Computed values

| Formula | Symmetry | Case | measured | Theory | Remark | Result |
|---|---|---|---|---|---|---|
| Hg2Al3InSe8 | C2 | - | - | DFT-PBEsol | - | calculated E_gap 1.23 eV |
| hafnium palladium silicide HfPdSi | Pnma | neutral antisite Pd on the Hf sublattice, pure-element reservoirs, 24-atom supercell | - | PET-MAD-S 1.6 (machine-learned potential) | - | ΔE_f 1.94 eV |
| intermetallic AuCu | Pmmn | - | AuCu (P4/mmm): volume 14.39 Å³/atom (diffraction) | EAM (force field) | doubtful: it relaxed to a cell whose proportions differ from the given one's by over 8% | mean atomic volume 14.0 A^3/atom |
| α-quartz SiO2 | P3121 | (0001) surface, 9.1 Å film | SiO2 (quartz, P3121): mean surface energy 0.78 J/m² (powder) | LAK | doubtful: it includes the strain energy of another functional's geometry | γ_surf 2.60 J/m² |
| B4 magnesium sulfide(10-10) | - | film thickness 3.5 Å | - | WC | doubtful: it includes the strain energy of another functional's geometry | γ_surf 0.55 J/m² |
| intermetallic CuSn4(1 1 0) | Ccce | film thickness 8.3 Å | - | DFT-PBEsol | - | avg. NN distance r_NN 2.653 angstrom; vertical distance between the film's topmost and bottommost nuclei 7.110 angstrom; minimum interatomic distance 2.628 angstrom |
| B1 rubidium hydride | - | neutral vacant Rb site, 32-site supercell | - | DFT-PBEsol | - | total magnetization of the cell 0.956 μ_B; max. atomic spin moment m_s 0.025 μ_B |
| SeTeW | P-3m1 | atomically thin sheet, 2-layer stack | - | r2SCAN+D3(BJ) | doubtful | electron affinity 4.67 eV |
| indium aluminum phosphide InAlP2 | R3m | (11-20) surface, film thickness 6.0 Å | - | DFT (r2SCAN) | - | ionization energy 5.68 eV |
| BiO4SSeY3 | Amm2 | - | - | DFT-PBE | doubtful: it includes the strain energy of another functional's geometry | excess enthalpy over a mechanical mixture of Amm2 Y3BiO4Se2 and Amm2 Y3BiO4S2 2.577 meV per atom |
| CHfN2Zr2(0 1 0) | Imm2 | film thickness 4.6 Å | - | DFT-PBEsol | - | E_vac − E_F 2.46 eV |
| CGeSi2(1 0 0) | P-4m2 | film thickness 8.7 Å | - | DFT-PBEsol | - | calculated E_gap 0.00 eV |